Task: estimate the MACE-MPA-0 (machine-learned potential) result for tetragonal Sc$_{3}$Ta$_{2}$N$_{5}$O$_{2}$ in #139.
Answer: lowest ω$_{opt}$(Γ) (< 0 if imaginary) -267.6 1/cm

Task: estimate the r²SCAN result for CoCuO4 in I41md (at 8 GPa).
Answer: magnetic moment 0.3 μB per atom

Q: What does MACE-MPA-0 (machine-learned potential) give for rhombohedral Na$_{2}$Li$_{2}$SrP$_{2}$ in #166?
A: The E$_{form}$ is -0.7 eV atom⁻¹.

Q: What does BEEF-vdW give for rhombohedral Pt$_{5}$Au$_{3}$ in #166 (remark: doubtful)?
A: The N(E) within ~0.2 eV of E$_{F}$ is 0.932 states/eV per atom.

Q: What does TASK give for Li2InNiF8 in Cmmm (at 3 GPa)?
A: The maximum local spin moment is 2.209 Bohr magnetons.

Q: What does LDA give for hexagonal boron monophosphide (BP) in #194 (+1.5% biaxial strain in the (0001) plane)?
A: The theoretical minimum direct band gap is 0.804 eV.
Experiment gives BP (F-43m) a smallest direct gap of 4.25 eV (film, photo- and electroreflectance).

Q: What does PET-MAD-S 1.6 (machine-learned potential) give for InAu2Sb in P4/mmm (+1% uniaxial strain along [100], other dimensions held)?
A: The strain-induced change in total energy is 0.619 meV/atom and the longitudinal stress in uniaxial tension (+) or compression (−) is 0.850 GPa.

Q: What does PBEsol+SOC give for tetragonal FeRhAu in #129?
A: The magnetic moment is 1.0 μB per atom.

Task: estimate the PBEsol result for TaRuFeTl in F-43m.
Answer: lowest ω$_{opt}$(Γ) (< 0 if imaginary) 129.6 1/cm

Task: estimate the r²SCAN result for GeSnC in Ima2.
Answer: mean atomic volume 18 A^3/atom

Task: estimate the PBEsol result for Sn4Si9C in Cm (+0.8% uniaxial strain along [001]).
Answer: mean atomic volume 21 A^3/atom

Q: What does HISS give for tetragonal LaNd$_{2}$SnO in #123 (+2% biaxial strain in the (001) plane, other dimensions held)?
A: The theoretical band gap is 0.0 eV.

Task: estimate the HSE06 result for HfNiSi3 in Cmmm.
Answer: N(E) within ~0.2 eV of E$_{F}$ 0.148 states/eV per atom

Q: What does PET-OMAD-S (machine-learned potential) give for tetragonal LaRuC$_{2}$ in #76 (remark: without LO-TO splitting)?
A: The highest-frequency Γ mode without LO–TO splitting is 1239 1/cm.

Q: What does PBEsol give for monoclinic ordered CdS$_{0.75}$Se$_{0.25}$ in #6?
A: The mean atomic volume is 26 A^3/atom.

Task: estimate the PBEsol result for tetragonal Pb$_{4}$SnSTe$_{4}$ in #139 (-2.4% uniaxial strain along [001], other dimensions held).
Answer: strain-induced change in total energy 8.150 meV/atom and longitudinal stress in uniaxial tension (+) or compression (−) -3.592 GPa